First-principles data

With GGA-PBEsol, we obtain for orthorhombic LuCoC2 (Amm2) a Co spin moment of 0.00 Bohr magnetons. Calculations on Sr2Co2O5 (Ima2) with GGA-PBE yield a Co spin moment of 2.42 Bohr magnetons and an O spin moment of 0.33 Bohr magnetons. Experimentally, it has an ordered moment of 3.12 μB (for Co, give or take 0.13, the larger of two, on the octahedral site, at 10 K, by neutron diffraction, on a powder). Calculations on orthorhombic CoFe2O4 (Imma) with HSEsol yield a Co spin moment of 2.56 Bohr magnetons and a Fe spin moment of 3.97 Bohr magnetons. Calculations on spinel Co3S4 with GGA-PBE yield a Co spin moment of 0.00 Bohr magnetons. With BEEF-vdW, we obtain for Heusler Co2TiAl (Fm-3m) a Co spin moment of 0.67 Bohr magnetons. Measurements on it find an ordered moment of 0.35 μB (for Co). Calculations on B2 CoAl (Pm-3m) with vdW-DF3-opt2 yield a Co spin moment of 0.00 Bohr magnetons. With DFT-LDA, we obtain for Heusler Co2TiGa a Co spin moment of 0.39 Bohr magnetons. Calculations on CoF2 (P42/mnm) with revTPSS yield a Co spin moment of 2.56 Bohr magnetons. Measurements on it find an ordered moment of 2.57 μB (rutile, powder, for Co, neutron diffraction). With optB86b-vdW, we obtain for RbCoF3 (Pm-3m) a Co spin moment of 2.49 Bohr magnetons. Experimentally, RbCoF3 (phase not stated) has an ordered moment of 3 μB (for Co, 4.2 K). With LAK, we obtain for Heusler Co2MnSn a Co spin moment of 1.43 Bohr magnetons and a Mn spin moment of 3.62 Bohr magnetons. As measured, it has an ordered moment of 0.75 μB (L2_1, for Co) and an ordered moment of 4 μB (L2_1, for Mn). With vdW-DF2, we obtain for cochromite (CoCr2O4) a Co spin moment of 2.27 Bohr magnetons and a Cr spin moment of 2.39 Bohr magnetons. Calculations on ilmenite CoTiO3 with GGA-PBEsol yield a Co spin moment of 2.39 Bohr magnetons. Experiment gives it an ordered moment of 3.08 μB (for Co, at 1.5 K, by neutron diffraction, on a powder). Calculations on Co2FeSi (Fm-3m) with r2SCANh yield a Co spin moment of 1.57 Bohr magnetons and a Fe spin moment of 3.23 Bohr magnetons. Measurements on Co2FeSi (Fm-3m) find an ordered moment of 1.2 μB (L2_1 full Heusler, for Co, 300 K, XMCD at L2) and an ordered moment of 2.6 μB (L2_1 full Heusler, for Fe, 300 K, XMCD at L2). With PBE+D3, we obtain for CdCl2-type CoCl2 (remark: D3 may have made this false) a Co spin moment of 2.49 Bohr magnetons. Experimentally, it has an ordered moment of 3.1 μB (rhombohedral, for Co, neutron diffraction). Calculations on trirutile CoSb2O6 with r2SCAN0 yield a Co spin moment of 2.66 Bohr magnetons. Measurements on it find an ordered moment of 3.3 μB (powder, for Co, neutron diffraction). With r2SCAN0, we obtain for rhombohedral CoCO3 (R-3c) a Co spin moment of 2.68 Bohr magnetons. With HSE06 hybrid DFT, we obtain for Na7Co2O6 (C2/c) a Co spin moment of 2.76 Bohr magnetons and an O spin moment of 0.31 Bohr magnetons. With PBE0, we obtain for columbite CoNb2O6 a Co spin moment of 2.63 Bohr magnetons. With revPBE+D3, we obtain for full-Heusler Co2TiSn a Co spin moment of 1.04 Bohr magnetons and a Ti spin moment of 0.01 Bohr magnetons. Experimentally, Co2TiSn (Fm-3m) has an ordered moment of 1.03 μB (for Co, Moment per Co). Calculations on orthorhombic CoGa2O4 (Imma) with r2SCAN0 yield a Co spin moment of 2.63 Bohr magnetons. With LAK, we obtain for Co3Sn2S2 (R-3m) a Co spin moment of 1.58 Bohr magnetons. Experimentally, it has an ordered moment of 0.33 μB (rhombohedral shandite, single crystal, for Co, 10 K, SQUID hysteresis loop). With r2SCAN+D4, we obtain for Heusler Co2TiSi a Co spin moment of 1.16 Bohr magnetons and a Ti spin moment of 0.12 Bohr magnetons. With HSEsol, we obtain for hexagonal LuCo3B2 (P6/mmm) a Co spin moment of 0.96 Bohr magnetons.